Q: What does PBE give for Y2ScTaO7 in Cmmm?
A: The E_form is -3.3 eV per atom.

Q: What does SCAN give for PbHgSSe in Pmm2 (3 GPa)?
A: The DOS near EF (about ±0.2 eV) is 0.203 states/eV per atom and the average Fermi velocity is 8.144 10⁵ m/s.

Task: estimate the PBE result for wurtzite ZnTe in P63mc.
Answer: V/N 30 Å³/atom
Measurements on ZnTe (P63mc) find a volume of 27.59 Å³/atom (diffraction).

Q: What does PBEsol give for ordered Sc0.5Ga0.5N in P4/mmm?
A: The elastic modulus C44 is 154.5 GPa.